DFT results

According to GGA-PBE, orthorhombic Ge₃Si₃N₈ (Imm2) has a lattice parameter a of 5.679 angstrom, a cell length b of 5.703 angstrom, a cell length c of 8.052 angstrom, a ρ_calc of 5.275 g cm⁻³ and a ⟨dNN⟩ of 1.869 angstrom.

At the GGA-PBEsol level, A-type Lu₂O₃ (biaxial ε∥ = +0.75%, (0001) plane) shows a lattice parameter a of 3.590 angstrom, a cell length c of 5.670 angstrom, a ρ_calc of 10.44 g cm⁻³, a ⟨dNN⟩ of 2.225 angstrom, a shortest Lu–neighbor distance in the first coordination shell of 2.155 angstrom and a largest Lu–ligand distance in the first coordination shell of 2.508 angstrom. In the lab, unstrained Lu2O3 (Ia-3) shows a density of 9.4 g/cm³ (powder).

At the r²SCAN level, orthorhombic InGaAs₂ (Aem2) (-0.5% strain applied along the [001] axis) shows a lattice parameter a of 8.361 angstrom, a cell length b of 8.339 angstrom, a cell length c of 11.67 angstrom, a ρ_calc of 5.460 g cm⁻³, a ⟨dNN⟩ of 2.499 angstrom and a shortest Ga–neighbor distance in the first coordination shell of 2.454 angstrom.

According to GGA-PBEsol, tetragonal Fe₂Co₃Ni₃ (P4̄m2) has a lattice parameter a of 3.516 angstrom, a cell length c of 6.899 angstrom, a ρ_calc of 9.046 g cm⁻³ and a ⟨dNN⟩ of 2.456 angstrom.

According to GGA-PBEsol, rhombohedral Ag₂TaNbO₆ (R3) (biaxial ε∥ = +3%, (0001) plane) has a lattice parameter a of 5.643 angstrom, a cell length c of 13.39 angstrom, a ρ_calc of 7.899 g cm⁻³, a ⟨dNN⟩ of 2.030 angstrom, a shortest Ag–neighbor distance in the first coordination shell of 2.469 angstrom and a largest Ag–ligand distance in the first coordination shell of 2.481 angstrom.

According to GGA-PBEsol, tetragonal SiWO₅ (I4mm) (15 GPa) has a lattice parameter a of 4.872 angstrom, a cell length c of 8.004 angstrom, a ρ_calc of 5.103 g cm⁻³, a ⟨dNN⟩ of 1.675 angstrom, a largest Si–ligand distance in the first coordination shell of 1.674 angstrom and a volumetric strain of -8.455 %.

At the GGA-PBEsol level, a sheet of Mo₂ReS₅Se (uniaxial strain of -1% parallel to the shortest primitive vector) shows a lattice parameter a of 3.112 angstrom, a cell length b of 16.69 angstrom, a ⟨dNN⟩ of 2.383 angstrom, a thickness t measured between outermost atomic centres of 3.251 angstrom, a shortest Re–neighbor distance in the first coordination shell of 2.348 angstrom and a largest Re–ligand distance in the first coordination shell of 2.520 angstrom.

At the GGA-PBEsol level, orthorhombic KSbO₃ (Pnma) (biaxial ε∥ = -2.4%, (100) plane) shows a lattice parameter a of 5.698 angstrom, a cell length b of 7.774 angstrom, a cell length c of 5.505 angstrom, a ρ_calc of 5.689 g cm⁻³, a ⟨dNN⟩ of 2.095 angstrom and a shortest Sb–neighbor distance in the first coordination shell of 1.949 angstrom.

At the GGA-PBE level, hexagonal close-packed Zr shows a lattice parameter a of 3.233 angstrom, a cell length c of 5.172 angstrom, a ρ_calc of 6.471 g cm⁻³, a ⟨dNN⟩ of 3.189 angstrom, a shortest Zr–neighbor distance in the first coordination shell of 3.189 angstrom and a largest Zr–ligand distance in the first coordination shell of 3.233 angstrom. As measured, it has a = 3.231 Å (α, hP2) and a density of 6.5 g/cm³ (α).

According to GGA-PBEsol, tetragonal BaZrO₂Cl₂ (P4mm) (8 GPa) has a lattice parameter a of 3.743 angstrom, a cell length c of 7.052 angstrom, a ρ_calc of 5.572 g cm⁻³, a ⟨dNN⟩ of 2.436 angstrom, a shortest Zr–neighbor distance in the first coordination shell of 2.067 angstrom and a largest Zr–ligand distance in the first coordination shell of 2.067 angstrom.

At the PBE+U level, rhombohedral SrNb₂V₂O₁₁ (R3̄m) shows a lattice parameter a of 5.646 angstrom and a cell length c of 27.35 angstrom.

According to GGA-PBE, cubic BaTiO₃ (Pm3̄m) (1.5 GPa) has a lattice parameter a of 4.008 angstrom, a ρ_calc of 6.013 g cm⁻³, a ⟨dNN⟩ of 2.170 angstrom, a shortest Ba–neighbor distance in the first coordination shell of 2.834 angstrom, a largest Ba–ligand distance in the first coordination shell of 2.834 angstrom and a volumetric strain of -0.901 %. In the lab, BaTiO3 (cubic, Pm-3m) at ambient pressure shows a density of 6.02 g/cm³. In the lab, BaTiO3 (perovskite (E2_1), Pm-3m) at ambient pressure shows a = 3.98 Å (indexed as cubic perovskite type).

At the PBE+U level, orthorhombic VCr₂O₃F₃ (Pmn2₁) shows a lattice parameter a of 9.282 angstrom, a cell length b of 4.690 angstrom and a cell length c of 4.690 angstrom.

At the r²SCAN level, LiGaGe-type LiZnSb shows a lattice parameter a of 4.418 angstrom, a cell length c of 7.167 angstrom, a ρ_calc of 5.319 g cm⁻³, a ⟨dNN⟩ of 2.732 angstrom, a shortest Sb–neighbor distance in the first coordination shell of 2.687 angstrom and a largest Sb–ligand distance in the first coordination shell of 3.271 angstrom. When it is measured, a = 4.428, c = 7.154 Å (powder XRD) and the density is 5.222 g/cm³ (GaGeLi type).

At the r²SCAN level, orthorhombic WTiO₄ (Cmmm) (biaxial ε∥ = +2%, (010) plane) shows a lattice parameter a of 6.753 angstrom, a cell length b of 6.793 angstrom, a cell length c of 2.912 angstrom, a ρ_calc of 7.353 g cm⁻³, a ⟨dNN⟩ of 1.991 angstrom and a shortest O–neighbor distance in the first coordination shell of 1.987 angstrom.

At the PBE+U level, BiFe3F12 (Im-3m) shows a lattice parameter a of 8.169 angstrom.